Simulation summary

Task: estimate the MACE-MPA-0 (machine-learned potential) result for Ge11Sn (P3m1).
Answer: mean atomic volume 24 A^3/atom

Q: What does PET-OMat-S (machine-learned potential) give for HfWSi4 (Amm2)?
A: The incompressibility is 151 GPa.

Q: What does HSE06@PBE give for BeSe2Zn (P3m1) (+3% [1-100]/[0001] shear strain)?
A: The calculated E_gap is 3.3 eV.

Q: What does revPBE give for Co3Cu4Ga (P3m1)?
A: The D(E) averaged from about 0.2 eV below to about 0.2 eV above EF is 0.580 states/eV per atom, the spin polarization ratio near the Fermi energy is -44.76 % and the max. atomic spin moment ms is 1.614 μB.

Q: What does r2SCAN+D3(BJ) give for tetragonal bismuth oxyiodide (+1.6% isotropic strain within the (001) plane)?
A: The mean atomic volume is 25 A^3/atom.
As measured, unstrained BiOI (P4/nmm) has a volume of 24.34 Å³/atom (295 K, diffraction).

Task: estimate the r2SCAN+rVV10 result for GeZnS2 (P4mm) (at 6 GPa).
Answer: D(E) averaged from about 0.2 eV below to about 0.2 eV above EF 0.215 states/eV per atom and Fermi-surface average of vF 4.547 10⁵ m/s

Task: estimate the PBE+U result for FeNiMn4O8 (P1).
Answer: max. atomic spin moment ms 4.520 μB

Q: What does LDA give for Ag2CuSn (P3m1) (pressurized to 2 GPa) (remark: doubtful)?
A: The D(E) averaged from about 0.4 eV below to about 0.4 eV above EF is 0.314 states/eV per atom.

Task: estimate the PBE result for Co2FeNi (R-3m).
Answer: free-carrier plasma energy in the c direction 5.579 eV, product of resistivity and electron mean free path, averaged over directions 6.793 10⁻¹⁶ Ω m², (ρλ)_ab 6.472 10⁻¹⁶ Ω m² and product of resistivity and electron mean free path along the c direction 7.540 10⁻¹⁶ Ω m²

Q: What does SevenNet-0 (machine-learned potential) give for Ag2H6Li (P321) (-3% isotropic strain within the (10-10) plane)?
A: The mean atomic volume is 9 A^3/atom.

Q: What does PBEsol give for a sheet of ordered Sn0.5Ge0.5Se (+0.8% in-plane uniaxial strain perpendicular to the shortest lattice vector)?
A: The lowest optical-branch frequency at the BZ center (negative for an imaginary mode) is 58.82 cm-1.

Q: What does PBE give for ordered Mg0.5Cd0.25Zn0.25O (P4/mmm)?
A: The lowest optical-branch frequency at the BZ center (negative for an imaginary mode) is 104.5 cm-1.